Calculated properties

| Formula | Space group | System | Method | Result | observed |
|---|---|---|---|---|---|
| Zr2LaKO6 | Pmm2 | - | SevenNet-0 (machine-learned potential) | isotropic shear modulus μ (Hill approximation) 58.30 GPa; Hill Young's modulus EH 151.7 GPa; VRH Poisson's ratio 0.301; isotropic aggregate VP 6.317 km s⁻¹; isotropic aggregate VS 3.373 km s⁻¹; Debye temperature from elastic wave velocities 457.0 K | - |
| SnTiSr2O6 | Amm2 | using the Ba2TiSnO6 cell parameters | PBEsol | hole effective mass (harmonic mean over directions) 1.197 m_0 | - |
| TiPbS4 | Cmmm | - | MACE-MPA-0 (machine-learned potential) | ΔEf -0.49 eV atom⁻¹ | - |
| InGaZnO4 | R3m | - | PBEsol | calculated smallest direct gap 1.030 eV | InGaZnO4 (R-3m): band gap = 3.27 eV (powder, optical gap) |
| Ga4AlAs5 | R3m | - | PBE | hole effective mass (harmonic mean over directions) 0.065 m_0 | - |
| TiHfPb2O6 | Pmm2 | (100) plane strained biaxially by +2.4%, remaining dimensions unchanged | PBE | average nearest-neighbor distance ⟨dNN⟩ 2.059 angstrom; smallest first-neighbour distance of oxygen 1.740 angstrom; maximum first-shell bond length around oxygen 2.158 angstrom | - |
| TaGe | Cmmm | - | rSCAN | density of electronic states g(E) within roughly 0.4 eV on either side of the Fermi level 0.781 states/eV per atom | - |
| GeSi6C | Pm | +2.4% uniaxial strain along [010] | PBEsol | maximum first-shell bond length around carbon 2.102 angstrom; ⟨ε⊥⟩ -0.510 % | - |
| Hf4S5Se3 | Cm | - | PBE | volume per atom 24.2 Å³/atom | - |
| HfP2S6 | Fdd2 | -1% biaxial strain in the (001) plane | PBEsol | volume per atom 26.6 Å³/atom | - |
| Sn2CaSrO6 | P4/mmm | - | SevenNet-0 (machine-learned potential) | frequency of the lowest Γ-point optical mode (negative values denote imaginary frequencies) -121.8 cm⁻¹ | - |
| YLuTa2O8 | P2 | - | PBEsol | isotropic shear modulus μ (Hill approximation) 73.61 GPa; Hill Young's modulus EH 190.3 GPa | - |